{"formula": "tetragonal C4Nb4Ti", "sg": "I4/m", "xc": "vdW-DF-C09", "calculated Eg [eV]": 0.00}
{"formula": "orthorhombic C2N2S3", "sg": "Pnma", "case": "at 6 GPa", "xc": "HSE12s", "calculated Eg [eV]": 3.34}
{"formula": "MnCu2", "sg": "Immm", "xc": "PBEsol+DMFT", "calculated Eg [eV]": 0.00}
{"formula": "BeP2", "sg": "P21/c", "xc": "DSH", "calculated Eg [eV]": 1.81}
{"formula": "tetragonal FeNi9Zn2", "sg": "P4/mmm", "case": "at 2.5 GPa", "xc": "r²SCAN", "calculated Eg [eV]": 0.00}
{"formula": "orthorhombic Br2I2Ti", "sg": "Cmmm", "case": "[001], [100] shear strain component = +5.4%", "xc": "PBEsol", "calculated Eg [eV]": 0.26}
{"formula": "tetragonal HgMg2Se5Zn2", "sg": "I-4m2", "xc": "r2SCAN-L", "calculated Eg [eV]": 1.24}
{"formula": "tetragonal Ag7Cu", "sg": "P4/mmm", "xc": "LDA", "calculated Eg [eV]": 0.00}
{"formula": "hexagonal Bi2Ge3O9", "sg": "P6_3/m", "xc": "M06-SX", "calculated Eg [eV]": 4.88}
{"formula": "tetragonal Ca2GaN2Tl", "sg": "P4mm", "xc": "SCAN", "calculated Eg [eV]": 0.00}
{"formula": "CaSiSe3", "sg": "Pm-3m", "xc": "HSE06", "calculated Eg [eV]": 0.00}
{"formula": "trigonal Ca3FeNb2O9", "sg": "P-3m1", "xc": "PBEsol+DMFT", "calculated Eg [eV]": 1.04}
{"formula": "CsGeBr3", "sg": "P4/mmm", "xc": "revM11", "calculated Eg [eV]": 5.61}
{"formula": "tetragonal Al5IrPt4", "sg": "P4/mmm", "case": "lattice fixed to that of IrCo4Al5", "xc": "HSE06", "calculated Eg [eV]": 0.00}
{"formula": "rhombohedral S2Se2TaV", "sg": "R3m", "xc": "rev-vdW-DF2+SOC", "calculated Eg [eV]": 0.00}
{"formula": "tetragonal Al3Co4Ta", "sg": "I4/mmm", "xc": "TM", "calculated Eg [eV]": 0.00}
{"formula": "orthorhombic K2S2Zn", "sg": "Ibam", "xc": "HSE06", "calculated Eg [eV]": 3.83, "measured": "band gap = 3.9 eV (powder, diffuse reflectance)"}
{"formula": "orthorhombic O2S", "sg": "Aea2", "case": "at 1 GPa", "xc": "r²SCAN", "calculated Eg [eV]": 2.98}
{"formula": "SeS", "sg": "P1", "case": "at 3 GPa", "xc": "rev-vdW-DF2", "remark": "doubtful: it relaxed to a cell whose proportions differ from the given one's by over 8%", "calculated Eg [eV]": 0.71}
{"formula": "FeB-type SiTi", "case": "[001], [010] shear strain component = +6.75%", "xc": "HSE12s", "calculated Eg [eV]": 0.00, "measured": "unstrained SiTi (Pnma): band gap = 0 eV (metallic, no gap)"}
{"formula": "In3AlSb4", "sg": "Amm2", "xc": "r2SCAN+rVV10", "calculated Eg [eV]": 0.45}
{"formula": "cubic Cs3F6Rh", "sg": "Fm-3m", "xc": "HSE06", "calculated Eg [eV]": 4.73}
{"formula": "anti-CdI2-type OTi2", "sg": "P-3m1", "case": "[0001], [1-100] shear strain component = +2.25%", "xc": "LDA (VWN)", "calculated Eg [eV]": 0.00}
{"formula": "orthorhombic Ge2Hf2SiTi3Zr", "sg": "Amm2", "case": "lattice fixed to that of ZrNb2Ti3Ge2Si", "xc": "PBEsol", "calculated Eg [eV]": 0.00}
{"formula": "tetragonal Ge2IrMo2", "sg": "P4/mbm", "xc": "MS0", "calculated Eg [eV]": 0.00}
{"formula": "orthorhombic Fe8Ge3SiZr2", "sg": "Amm2", "case": "NM calculation", "xc": "HISS", "calculated Eg [eV]": 0.00}
{"formula": "triclinic C4H8N2O2Se", "sg": "P-1", "case": "(010) biaxial strain, ε = +0.5%", "xc": "AK13", "calculated Eg [eV]": 2.84}
{"formula": "triclinic Au2PbSn3Sr3", "sg": "P-1", "case": "P1 configuration, 0% heteroatomic pairs", "xc": "HSE06", "calculated Eg [eV]": 0.00}
{"formula": "orthorhombic In3PbRu2", "sg": "Pmna", "xc": "HSE06", "calculated Eg [eV]": 0.00}
{"formula": "tetragonal PbSeSnTe", "sg": "P4/nmm", "case": "(001) biaxial strain, ε = -0.75%", "xc": "rev-vdW-DF2", "calculated Eg [eV]": 0.00}
{"formula": "NaBaCoH6", "sg": "F-43m", "case": "+3.38% shear strain between [110] and [001]", "xc": "HSE06", "calculated Eg [eV]": 4.41}
{"formula": "LaF2I", "sg": "R-3m", "case": "-3% biaxial strain in the (0001) plane", "xc": "HSE06+D3", "calculated Eg [eV]": 4.53}